DFT results

RPBE gives Cs3Nb2AsSe11 (Cc, monoclinic) a volume of 39 Å³/atom. Measurements on it find a volume of 31.08 Å³/atom (diffraction).
r2SCAN0 predicts that α-As (remark: it relaxed far from the starting structure) has an isotropic shear modulus of 14.8 GPa, an isotropic Young's modulus of 36.1 GPa, an isotropic Poisson's ratio of 0.218, an elastic constant C11 of 125 GPa, an elastic constant C12 of 20.7 GPa and an elastic constant C13 of 5.4 GPa. Measurements on it find a Young's modulus of 39.8 GPa, a C11 of 130 GPa (trigonal, single crystal, 298 K), a C12 of 30.3 GPa (single crystal, ultrasonic pulse echo) and a C13 of 64.3 GPa (trigonal, single crystal, 298 K).
PBEsol predicts that galena (PbS) (Fm-3m) has a volume of 26 Å³/atom. Measurements on it find a volume of 26.15 Å³/atom (diffraction).
PET-OMat (a learned potential that was trained on PBE), at its own relaxed structure and not DFT's predicts that C15 LuFe2 (Fd-3m) has a formation energy of -0.2 eV/atom.
HSE06+D3 predicts that PbFCl-type BiOBr (remark: the highest of several in any direction) has a LO phonon at Γ of 549 cm⁻¹.
PBE0 gives stannite-type Cu2CdSnSe4 a volume of 25 Å³/atom. Experimentally, it has a volume of 24.26 Å³/atom (diffraction).
revPBE gives Ba2InSbSe5 (Cmc21, orthorhombic) a formation energy of -1.1 eV/atom.
HSEsol predicts that cubic PbF2 has an elastic constant C33 of 118 GPa, an elastic constant C44 of 24.5 GPa and an elastic constant C66 of 24.5 GPa. Measurements on it find a C44 of 24.54 GPa (fluorite, single crystal).
rVV10 predicts that ThCr2Si2-type LaPd2As2 has a volume of 21 Å³/atom.
HSE06 gives α-BeCl2 (Ibam, orthorhombic) a volume of 29 Å³/atom. Measurements on BeCl2 (Ibam) find a volume of 22.58 Å³/atom (diffraction).
revPBE predicts that Ni3S4 (Fd-3m, cubic) has a volume of 15 Å³/atom. In experiments on it, the volume is 15.10 Å³/atom (diffraction).
r2SCANh gives ZrSnS3 (Pnma, orthorhombic) a volume of 25 Å³/atom. As measured, it has a volume of 23.63 Å³/atom (295 K, diffraction).
rVV10 gives TiRh (P4/mmm) a formation energy of -0.7 eV/atom. Experimentally, TiRh (phase not stated) has a formation enthalpy of -143 kJ/mol (calorimetry at 1400 K, high-temperature mixing calorimetry).
PBE0 gives AlB2-type LuB2 (P6/mmm, hexagonal) a volume of 11 Å³/atom. When it is measured, the volume is 11.26 Å³/atom (diffraction).
PET-OMAD, Reuss's bound at 300 K, on a structure that the potential relaxed and DFT didn't gives Si a bulk modulus of 86 GPa. As measured, Si (Fd-3m) has a bulk modulus of 98 GPa (diamond).
PBE0 gives zinc-blende AlP (F-43m) a static dielectric constant of 9. As measured, AlP (F-43m) has a static permittivity of 9.6 (cubic).
PBEsol predicts that CeTe3 (Cmcm, orthorhombic) has a lattice constant a of 4.357 Å, a lattice constant b of 25.209 Å and a lattice constant c of 4.356 Å. In the lab, it shows b = 26.02 Å (single crystal, X-ray diffraction, on the paper's own axes).
PBE+D3 gives Li2ZrF6 (P-31m) (remark: without LO-TO splitting) a highest zone-center phonon frequency of 565 cm-1.
G0W0 from r2SCAN gives chalcopyrite AgAlTe2 (geometry: r2SCAN-rVV10) a calculated band gap of 2.3 eV. Measurements on it find a band gap of 2.27 eV (300 K, room-temperature measurement quoted from Tell et al.).
revPBE+D3 gives BaCuB2O5 (C2, monoclinic) a spin moment of Cu of 0.60 μB.
B3LYP gives hydrophilite (CaCl2) a calculated band gap of 7.0 eV. In the lab, it shows a band gap of 10.5 eV (single crystal, XPS and quantum yield).
r2SCAN+rVV10 predicts that MnPt (P4/mmm, tetragonal) has a spin moment of Mn of 4.01 μB. When it is measured, the ordered moment is 4.3 μB (for Mn, neutron diffraction).
rVV10 predicts that Be3Al2Si6O18 (P6/mcc) has a bulk modulus of 169 GPa. In the lab, it shows a bulk modulus of 176.57 GPa (beryl, single crystal, 298 K, adiabatic, sample of density 2.724 g/cm3, Hill average from single-crystal elastic constants, ultrasonic pulse).
PBEsol gives Ba6SbB3S12 (P21/c, monoclinic) a formation energy of -1.4 eV/atom.
r2SCAN predicts that Pd2HfIn (Fm-3m, cubic) has a volume of 18 Å³/atom.
vdW-DF2 gives TmAu3 (Pmmn, orthorhombic) a lattice constant a of 5.131 Å, a lattice constant b of 6.589 Å and a lattice constant c of 5.247 Å. Experimentally, it has a = 5.068, b = 6.03, c = 4.93 Å (diffraction, on the paper's own axes).
RPBE predicts that brucite Mg(OH)2 (remark: it relaxed far from the starting structure) has a lattice constant a of 3.235 Å and a lattice constant c of 5.984 Å. Measurements on it find a = 3.147, c = 4.769 Å (brucite).
HSE06 gives CaCl2-type CaBr2 (Pnnm) a formation energy of -2.2 eV/atom. When it is measured, the formation enthalpy is -683 kJ/mol (CaCl2 type).
PBE gives rhodochrosite (MnCO3) (R-3c, rhombohedral) an isotropic shear modulus of 40.1 GPa, an isotropic Young's modulus of 105 GPa, an isotropic Poisson's ratio of 0.313, an elastic constant C11 of 184 GPa, an elastic constant C12 of 80.7 GPa and an elastic constant C13 of 59.8 GPa. Experiment gives it a C11 of 224 GPa (Brillouin scattering), a C12 of 93 GPa (Brillouin scattering) and a C13 of 76 GPa (Brillouin scattering).
r2SCANh predicts that CaGa2O4 (Pna21, orthorhombic) has a calculated band gap of 4.7 eV.
MS2 predicts that Zr2Ga (I4/mcm, tetragonal) has a lattice constant a of 6.676 Å and a lattice constant c of 5.404 Å. In experiments on it, a = 6.712, c = 5.443 Å (CuAl2 type).
HSE06+D3 predicts that chalcopyrite ZnGeAs2 has a formation energy of -0.2 eV/atom. When it is measured, the formation enthalpy is -73.2 kJ/mol.